Calculated properties

1T-SnSe2 (P-3m1), sheet, 2 layers / SevenNet-l3i5+D3(BJ) (machine-learned potential) / energy of cleavage 0.34 J m⁻²
B3 AlP / CHGNet 0.3.0 (machine-learned potential) / V/N 20.9 Å^3/atom
W3Ge2Si4 (Fmm2, orthorhombic) / DFT-PBE / lattice parameter a 4.625 angstrom / lattice constant b 13.88 angstrom / c lattice constant 8.009 angstrom
Sn2SSe3 (P-1), neutral Se vacancy (site 3 of 3), 24-atom cell / PBE+D3(BJ) / mean outward relaxation of the nearest neighbours around the defect 0.019 angstrom / largest displacement of a host atom 0.607 angstrom
α-PbO / HSE06@PBE / computed Eg (direct) 3.233 eV; vs experimental value: smallest direct gap = 2.84 eV (300 K, optical absorption)
Pt5Au3 (I4/mmm, tetragonal), palladium at the gold position (next to 4 Au and 8 Pt), 1/12 substitution / PET-OMat-S (machine-learned potential) / substitution energy -0.20 eV
ZrSb(001) surface (P2_13, cubic), 5.6 Å thick layer / BLYP / D(E) averaged from about 0.4 eV below to about 0.4 eV above EF 0.547 states/eV per atom
In2GaPAs2 (P3m1, trigonal) / DFT-PBE / ΔEf -0.23 eV/atom
BiSbSeTe2 (R3m, rhombohedral) / PBE+D3(BJ) / single-crystal elastic constant C33 51.21 GPa / single-crystal elastic constant C44 35.92 GPa / Voigt-Reuss-Hill Poisson ratio ν_VRH 0.243
CuAl6 (C2/m), (100) surface, 13.3 Å film / PBE+D2 / workfunction 4.34 eV
GaBO2S(010) surface (Ima2, orthorhombic), 13.5 Å thick layer / DFT-PBE / computed Eg (direct) 1.203 eV
NiAs-type SnCu (P63/mmc), neutral Sn vacancy, 32-atom cell / DFT-PBEsol / D(E) averaged from about 0.4 eV below to about 0.4 eV above EF 0.346 states/eV per atom
B1 RbCl / HSE06@PBE / computed Eg (direct) 6.231 eV; vs experimental value: band gap = 8.3 eV
hexagonal Y2O3(11-20) surface (P-3m1, trigonal), 5.5 Å thick layer / DFT (LDA) (remark: doubtful: it includes the strain energy of another functional's geometry) / surface energy per unit area 1.89 J m⁻²; vs experimental value: Y2O3 (cubic, Ia-3): mean surface energy = 1.66 J/m² (surface enthalpy)
ilmenite CoTiO3(0001) surface, 9.2 Å thick layer / rigid-ion Morse (force field) / surface energy per unit area 0.98 J m⁻²
TiPdGe (P31m, trigonal), neutral palladium-on-germanium antisite defect (next to 6 Pd and 3 Ti), 27 atoms/cell / PBE+rVV10L / D(E) averaged from about 0.4 eV below to about 0.4 eV above EF 0.692 states/eV per atom
Ag3In (P-3m1, trigonal) / DFT-r2SCAN / lattice parameter a 3.027 angstrom / c lattice constant 9.513 angstrom
2H-WS2 (P6_3/mmc, hexagonal), neutral missing tungsten atom, 24 atoms/cell / PW91 / computed electronic gap between occupied and empty levels 0.000 eV
AlTaO4 (Cmmm, orthorhombic) / DFT-r2SCAN / conduction-band effective mass 0.88 mₑ
Ba3SrS4 (Pm-3m), neutral Sr interstitial, 32-atom cell / DFT-PBE (remark: doubtful: the moment doesn't fit the electron count, so bands are partly filled on this k-mesh) / total spin moment per cell 1.006 μB / largest single-site spin moment (m_max) 0.060 μB
InSb3Te6 (Cm, monoclinic), sheet, N = 2 layers / PBE+D3(BJ) / energy of cleavage 0.48 J m⁻²
NiO (R-3m, rhombohedral) / DFT-PBEsol / largest single-site spin moment (m_max) 1.264 μB; vs experimental value: ordered moment = 1.8 μB (NaCl type, rhombohedrally distorted, for Ni)
ZnGeAs2(11-20) surface (R3m, rhombohedral), 4.0 Å thick layer / DFT-PBE / VBM depth below vacuum 5.38 eV
Al2PAs (R3m), N substituting for P, 1 in 7 / PBE+D3(BJ) (remark: doubtful: it includes the strain energy of another functional's geometry) / substitution energy -0.14 eV
In2Al2PAs3 (Cm, monoclinic) / PET-MAD-S 1.6 (machine-learned potential) / ΔEf -0.48 eV/atom
Sb4Se3Te3, S substituting for Se (6-fold site) in a sheet, 1 in 6 / revTPSS / electron affinity 4.61 eV
GaAl2As2Sb (Cm), (010) surface, 6.3 Å film / DFT-PBE / electron affinity 4.84 eV
Al5InSb6(10-10) surface (P31m, trigonal), 19.6 Å thick layer / DFT (LDA) / computed bandgap 0.80 eV
AgBiAsI(11-20) surface (R3m, rhombohedral), 8.3 Å thick layer / DFT-PBEsol (remark: doubtful: the cells may differ in a second way, such as a distortion that only some of them made, so their differences needn't come from the stated change) / VBM depth below vacuum 5.07 eV
GaBAs2(11-20) surface (P3m1, trigonal), 3.7 Å thick layer / DFT-PBE / VBM depth below vacuum 5.35 eV
NiAuSn8(010) surface (C222, orthorhombic), 17.1 Å thick layer / DFT (LDA) / workfunction 4.30 eV
NbVO4 (I4_1md, tetragonal), neutral missing niobium atom, 36 atoms/cell / DFT-PBEsol / mean outward relaxation of the nearest neighbours around the defect 0.137 angstrom / largest displacement of a host atom 0.315 angstrom